Calculated properties

Within r2SCAN+D3(BJ), MgV2O6 (Amm2) is found to have an E_form of -2.58 eV atom⁻¹. Measurements on MgV2O6 (C2/m) find a formation enthalpy of -2200 kJ/mol (298 K, Kubaschewski's thermochemical tables).